With rVV10, we obtain for GeTe2 (germanium ditelluride) (P2_1/c, no. 14) (pressure: 3 GPa) (remark: without LO-TO splitting) a top zone-centre optical mode of 215 cm⁻¹.
Calculations on Co2VTiP2 (P-4m2, no. 115) with PET-OMat-S (machine-learned potential) yield a formation energy per atom of -0.80 eV atom⁻¹.
With r2SCAN+rVV10, we obtain for CsRbHfCl4Br2 (I-4m2) a volume of 30.8 Å³/atom.
With MS-PBEl, we obtain for SnCuS2 (Pmna) a volume of 20.2 Å³/atom.
Calculations on ZrHfY2N2O4 (C2, no. 5) with r²SCAN yield a mean distance d_avg of the 5 nearest atoms from the Y site of 2.333 angstrom.
With GGA-PBEsol, we obtain for MgZrN2 (R-3m) (-1% biaxial strain in the (0001) plane) a volume of 11.1 Å³/atom.
Calculations on PtSr2H4 (I4/mmm, no. 139) with BEEF-vdW yield a direction-averaged hole mass m_h (harmonic mean) of 0.575 m_e, a Hill-averaged shear modulus G_H of 21.29 GPa, a Young's modulus (Voigt–Reuss–Hill average) of 53.82 GPa, a single-crystal elastic constant C11 of 80.17 GPa and a single-crystal elastic constant C12 of 12.73 GPa.
With rev-vdW-DF2, we obtain for rock-salt TaC (Fm-3m) (+0.8% biaxial strain in the (110) plane) a volume of 11.2 Å³/atom. As measured, unstrained TaC (Fm-3m) has a volume of 11.04 Å³/atom (diffraction).
Calculations on Hg2CdS2Se (R3m, no. 160) with GGA-PBEsol yield a formation energy per atom of -0.32 eV atom⁻¹.
With HSE, we obtain for Ag3CrTe4 (P-43m, no. 215) a net magnetic moment μ of 0.13 Bohr magnetons per atom.
With HSE06+BSE, we obtain for CuAu-ordered Ga0.5Al0.5N (pressure: 10 GPa) a refractive index n at 589 nm with electron-hole interaction of 2.353.
With GGA-PBEsol, we obtain for MnFe2Al (Fm-3m) (remark: not the ground state) a volume of 11.0 Å³/atom.